L10 AgPd | DFT (PBEsol) | volume per atom: 16 Å^3/atom
L10 titanium monoaluminide, +1.5% biaxial strain in the (001) plane | EAM (force field) | volume per atom: 17 Å^3/atom
Cu3Ga2 intermetallic (R-3m, no. 166) | MACE-MPA-0 (machine-learned potential) | volume per atom: 14 Å^3/atom
layered lithium cobaltate (R-3m, no. 166), +1.2% biaxial strain in the (0001) plane | PET-OMat-S (machine-learned potential) | volume per atom: 8 Å^3/atom; vs measured: unstrained LiCoO2 (R-3m): volume = 8.04 Å³/atom (298 K, diffraction)
B11 TiCu | DFT (PBE) | volume per atom: 14 Å^3/atom; vs measured: volume = 14.22 Å³/atom (diffraction)
B19 AuCd (Pmma, no. 51) | PET-OMAD-S (machine-learned potential) | volume per atom: 18 Å^3/atom; vs measured: volume = 18.27 Å³/atom (diffraction)
rock-salt HfC (Fm-3m) | r2SCAN meta-GGA | volume per atom: 12 Å^3/atom
BeZnS2 (beryllium zinc sulfide) (P-4m2, no. 115), +1% uniaxial strain along [100] | PET-OMat-S (machine-learned potential) | volume per atom: 17 Å^3/atom
TaNbWC3 (tantalum niobium tungsten carbide) (I4mm, no. 107) | PET-OMAD-S (machine-learned potential) | volume per atom: 11 Å^3/atom
body-centered cubic metallic lithium | DFT (PBEsol) | volume per atom: 20 Å^3/atom; vs measured: volume = 21.61 Å³/atom (293 K, diffraction)
ordered Zr0.5Ti0.5N (P4/mmm, no. 123) | DFT (PBEsol) | volume per atom: 11 Å^3/atom
2H-silver aluminum oxide, at 2 GPa | PET-OMat-S (machine-learned potential) | volume per atom: 11 Å^3/atom; vs measured: AgAlO2 (P63/mmc) at ambient pressure: volume = 11.09 Å³/atom (diffraction)
α-cristobalite silicon dioxide (P41212, no. 92) | DFT-LDA | volume per atom: 14 Å^3/atom; vs measured: volume = 14.36 Å³/atom (301 K, diffraction)
pyrite iron disulphide, at 15 GPa | DFT (PBEsol) | volume per atom: 12 Å^3/atom; vs measured: FeS2 (Pa-3) at ambient pressure: volume = 13.25 Å³/atom (diffraction)
O1-lithium titanium disulfide | PET-MAD-S 1.6 (machine-learned potential) | volume per atom: 16 Å^3/atom; vs measured: volume = 16.03 Å³/atom (diffraction)
rock-salt scandium monoarsenide (Fm-3m, no. 225) | DFT (PBEsol) | volume per atom: 20 Å^3/atom; vs measured: volume = 20.39 Å³/atom (diffraction)